Calculated properties

Within PBE+D3(BJ), a (010)-oriented surface of ordered Ga0.4Al0.6Sb (Cm) (8.8 Å thick layer) is found to have an EA of 4.02 eV. In experiments on YZn (Pm-3m), the volume is 22.90 Å³/atom (diffraction). Within DFT-PBEsol, B2 YZn (Pm-3m) is found to have a mean atomic volume of 21.8 A^3/atom. A substitutional sulfur impurity at the boron site (SB) (9-fold site) in B1 Nb1 Ru1 (P-62m) (16.7% S doping) was studied in DFT-PBE, where its lattice parameter along the a axis equals 6.283 angstrom, its cell parameter along the c axis equals 3.338 angstrom, its mean dopant–neighbour distance over the 9 closest atoms equals 2.558 angstrom and its relative change in mean atomic volume equals 2.782 %. Within DFT-PBE, Pd2 Sb2 Y1 (P4/nmm) is found to have a lattice parameter along the a axis of 4.467 angstrom, a cell parameter along the c axis of 11.28 angstrom, a density of 8.043 g/cm³, a mean distance to the closest neighbouring atom of 2.773 angstrom and a closest atom–atom distance of 2.568 angstrom.